Simulation summary

According to SevenNet-l3i5 (machine-learned potential), 2H-vanadium(IV) selenide (remark: doubtful: it includes the strain energy of another functional's geometry) has a ΔE vs. 1T structure of -48.77 meV per atom.
At the GGA-PBEsol level, TaNb$_3$Se$_8$ [#10] (+0.75% axial strain in the [100] direction) shows a calculated band-gap energy of 0.00 eV.
According to GGA-PBEsol, W$_3$Hf$_5$Si$_6$Ge$_2$ [#25] (+1.2% axial strain in the [010] direction) has a cell parameter a of 3.188 Å, a unit-cell parameter b of 8.202 Å, a lattice constant c of 10.09 Å, a mass per unit volume of 11.06 g/cm^3, an average nearest-neighbour interatomic distance of 2.647 Å and a shortest center-to-vertex distance in the Ge coordination polyhedron of 2.609 Å.
According to r2SCAN meta-GGA, NaMn2InTe4 [I-42m] (+1.5% uniaxial strain along [110]) has a CBM effective mass of 0.73 m_0.
At the GGA-PBEsol level, orthorhombic ordered W₀.₅Mo₀.₅IrO₄ [Pmmm] (remark: doubtful: it includes the strain energy of another functional's geometry) shows an E$_f$ of -1.41 eV atom⁻¹.
At the GGA-PBE level, Ti3W3Al2C4 [P-3m1] shows a N(E) within ~0.4 eV of E$_F$ of 0.356 states/eV per atom.
At the WC level, CdZn4S4Te [R3m] (-2% biaxial strain in the (0001) plane) (remark: doubtful: so small a gap may close between the k-points) shows a calculated band-gap energy of 0.05 eV.
At the DFT-LDA level, SiSn [#166] shows a calculated band-gap energy of 0.30 eV.
Experiment gives unstrained AgCl (Fm-3m) a volume of 21.33 Å³/atom (diffraction). At the GGA-PBEsol level, rock-salt silver monochloride [#225] (-0.75% axial strain in the [110] direction) shows a volume of 20.2 Å3/atom.
At the vdW-DF level, Sb$_4$SeS [#164] (constrained to the Bi$_4$SeS lattice) (remark: doubtful) shows a N(E) within ~0.4 eV of E$_F$ of 0.499 states/eV per atom.
According to DFT-LDA, CdZnS$_2$ [#156] (+4.5% biaxial strain in (11$\bar{2}$0), no Poisson relaxation) has a CBM effective mass of 0.12 m_0.
According to GGA-PBEsol, a sheet of GeSb2Te4 has an ionisation energy of 4.83 eV.
At the PBE+D3(BJ) level, CdTe [P63/mmc] shows a N(E) within ~0.2 eV of E$_F$ of 0.205 states/eV per atom, a Fermi velocity averaged over the Fermi surface of 4.813 10⁵ m/s and an E − E$_{WZ}$ of 103.5 meV per atom.
At the DFT-LDA level, Ti$_4$CN [#13] shows a N(E) within ~0.4 eV of E$_F$ of 0.584 states/eV per atom.
At the MS2 level, Y$_3$GaN$_4$ [#156] (remark: doubtful: it relaxed to a cell whose proportions differ from the given one's by over 8%) shows a volume of 16.1 Å3/atom.
According to DFT-LDA, nickel monogermanide (NiGe) [#194] has a N(E) within ~0.2 eV of E$_F$ of 0.463 states/eV per atom, a Fermi velocity averaged over the Fermi surface of 7.200 10⁵ m/s and a total energy with respect to the Pnma structure of 35.87 meV per atom.
At the PET-OMat-S+D3(BJ) (machine-learned potential) level, VSnS$_4$ [#156] (biaxially strained by -1.5% in the (0001) plane) shows an E(ε) − E(0) of 4.029 meV per atom and an average in-plane stress (tensile positive) of -2.190 GPa.
At the GGA-PBE level, cubic strontium titanium trioxide [#221] (biaxially strained by -0.5% in the (001) plane) shows an E(ε) − E(0) of 0.780 meV per atom and an average in-plane stress (tensile positive) of -1.791 GPa.
According to r2SCAN meta-GGA, TiMo [#166] has a N(E) within ~0.2 eV of E$_F$ of 1.143 states/eV per atom, a Fermi velocity averaged over the Fermi surface of 4.198 10⁵ m/s and a total energy with respect to the Cmmm structure of 272.2 meV per atom.
At the GGA-PBEsol level, WMo$_5$ [#10] (-1.5% axial strain in the [100] direction) shows a maximum distance from Mo to its first-shell neighbors of 2.728 Å and an average Poisson strain of 0.490 %.
At the MACE-MPA-0 (machine-learned potential) level, D022 HfAl3 [I4/mmm] shows an isotropic shear modulus μ (Hill approximation) of 91.32 GPa, a VRH-averaged elastic modulus E of 217.9 GPa, an elastic tensor component C$_{11}$ of 210.9 GPa, an elastic tensor component C$_{12}$ of 114.5 GPa, an elastic tensor component C$_{13}$ of 47.69 GPa and an elastic tensor component C$_{33}$ of 227.4 GPa.
According to MACE-MPA-0 (machine-learned potential), Zn$_2$HfGeO$_6$ [#146] has a compression modulus of 165 GPa.
At the HSE03 level, Ce$_3$TiO$_8$ [#12] shows a calculated minimum direct band gap of 3.156 eV.
According to PET-OMAD-S (machine-learned potential), Sn$_4$GeSi$_7$ [#6] (biaxially strained by -1% in the (001) plane) has an E(ε) − E(0) of 2.071 meV per atom and an average in-plane stress (tensile positive) of -1.385 GPa.